Simulation summary

Formula	Space group	Case	Theory	Remark	Result	lab value
wolframite-type GaTaO4	-	Ga-site Sc, 1 in 4	HSE06	-	computed largest spacing between adjacent energy levels near the Fermi level 5.159 eV; computed gap between the highest occupied and lowest unoccupied levels 5.159 eV	undoped GaTaO4 (P2/c): band gap = 4.61 eV (powder, diffuse reflectance)
β-FeB4O7	-	B-site Al (site 2 of 2), 1 in 16	r²SCAN	-	net spin magnetisation per cell 16 μ_B; largest single-site spin moment (m_max) 3.536 μ_B	-
Mg4RhNi	I422	neutral Ni-on-Mg antisite, 24-atom cell, from the pure elements	LDA	doubtful: it includes the strain energy of another functional's geometry	energy of formation 1.29 eV	-
YbPdTl	P31m, #157	Yb-site Hf, 1 in 9	HSE06	doubtful: it includes the strain energy of another functional's geometry	substitution energy 0.93 eV	-
CuAl2-type AgIn2	-	Ag-site Cu, 1 in 8	r²SCAN	-	average nearest-neighbor distance at the 10-coordinate dopant site 2.853 Å; relative variation of the volume per atom -1.596 %	-
Ta2Ti6Si5Ge3	Pm, #6	Ta-site Nb (next to 3 Ge, 5 Si, 2 Ta and 2 Ti), 1 in 4	r²SCAN	-	substitution energy -0.25 eV	-
NbNO	C2/m, #12	-	WC	doubtful: it includes the strain energy of another functional's geometry	formation enthalpy -1.81 eV/atom	-
AuSbO2	R-3m, #166	-	r²SCAN	-	cell volume per atom 17.2 Å³ per atom	-
YAsTe	P4/nmm	neutral Y-on-Te antisite, 48-atom cell, from the pure elements	PET-OMat-S (machine-learned potential)	doubtful: the cells may differ in a second way, such as a distortion that only some of them made, so their differences needn't come from the stated change	energy of formation 1.43 eV	-
TiSiNbGe3	C2	(100) surface, 8.6 Å film	mBEEF	doubtful: it includes the strain energy of another functional's geometry	γ_surf 1.59 J/m2	-
Sn5Ge7	P-4m2, #115	Ge-site In (site 4 of 4), 1 in 14	r²SCAN	-	unit cell dimension a 4.277 Å; c lattice constant 18.54 Å; average nearest-neighbor distance at the 4-coordinate dopant site 2.761 Å; relative variation of the volume per atom 1.614 %	-
Cu7Al6	R-3m	(10-11) surface, 8.3 Å film	EAM (force field)	-	γ_surf 1.31 J/m2	-
PdAuSn8	P2/c	-	r²SCAN	-	N(E) within ~0.4 eV of E_F 0.375 states/eV per atom	-
Bi2Sb2SeTe5	C2/m	neutral Sb vacancy, 40-atom cell	r2SCAN0	doubtful	net spin magnetisation per cell 0.249 μ_B; largest single-site spin moment (m_max) 0.025 μ_B	-
YCuAl2	C2/m, #12	neutral Cu vacancy (site 1 of 2), 36-atom cell	SOGGA	-	N(E) within ~0.4 eV of E_F 0.553 states/eV per atom	-
L12 AuCu3	Pm-3m, #221	Au-site In, 1 in 8	PET-OMat-S (machine-learned potential)	-	substitution energy 0.39 eV	-
NbWS2Se2	P3m1, #156	neutral Nb vacancy (next to 6 Se), 48-atom cell	r2SCAN+rVV10	-	mean outward displacement of first-shell atoms from the defect site 0.014 Å; greatest distance moved by any host atom 0.072 Å	-
Ag4Bi3SbO4S4	I4mm	-	r2SCAN+D3(BJ)	-	electron effective mass m* 0.28 m₀	-
Sc2SbTe	R-3m, #166	Sc-site Mo, 1 in 14	LDA	-	N(E) within ~0.4 eV of E_F 0.573 states/eV per atom	-
Cs2PdH2	Pnnm	-	r2SCAN+SOC	-	computed minimum direct band gap 2.052 eV	-
SrPtSb	P-6m2	-	r2SCAN+SOC	-	N(E) within ~0.2 eV of E_F 0.484 states/eV per atom; average electron speed at the Fermi level 6.172 10⁵ m/s	-
Hf8Ni6CuAu	Cm, #8	-	PBEsol	-	N(E) within ~0.4 eV of E_F 0.754 states/eV per atom; mixing energy relative to Hf4Ni3Au and Hf4Ni3Cu in the Pm structure -0.798 meV/atom	-
TaS2	R-3m, #166	Ta-site Na, 1 in 8	rev-vdW-DF2	doubtful: it includes the strain energy of another functional's geometry	substitution energy 2.66 eV	-
Sb2Te3	-	Sb-site Pb in a sheet, 25% Pb	LDA	-	workfunction 5.22 eV	-
triclinic CuWO4	P-1, #2	(110)-oriented surface, 6.9 Å film	HSE06	not the ground state	magnetic moment 0.17 Bohr magnetons per atom	-
rock-salt PbTe	Fm-3m, #225	(110)-oriented surface, 9.1 Å film	PBEsol	-	γ_surf 0.32 J/m2	-
orthorhombic V2O5	Pmmn, #59	vanadium-site Ga, 1 in 8	PBEsol	-	net spin magnetisation per cell 1.988 μ_B; largest single-site spin moment (m_max) 1.057 μ_B	-
Ru3CoRh2Al6	Cmmm, #65	neutral Al vacancy (14-fold site), 36-atom cell	r2SCAN+rVV10	-	N(E) within ~0.4 eV of E_F 0.564 states/eV per atom	-
V5Au	Cmmm, #65	Au-site Ag, 1 in 4	PBEsol	-	N(E) within ~0.4 eV of E_F 1.025 states/eV per atom	-
In3Al3N4As2	Cm	neutral In vacancy (site 1 of 3), 36-atom cell	HSEsol	-	N(E) within ~0.4 eV of E_F 0.114 states/eV per atom	-
Fe2NiAl3	P4/mmm, #123	Al-site Zn (next to 6 Al, 4 Fe and 4 Ni), 1 in 12	PBEsol	-	unit cell dimension a 2.861 Å; c lattice constant 8.455 Å; average nearest-neighbor distance at the 14-coordinate dopant site 2.636 Å; relative variation of the volume per atom 0.019 %	-
InCuHfSe3	Cmcm	neutral Cu-on-Hf antisite, 36-atom cell	r²SCAN	doubtful: the moment doesn't fit the electron count, so bands are partly filled on this k-mesh	net spin magnetisation per cell 0.643 μ_B; largest single-site spin moment (m_max) 0.160 μ_B	-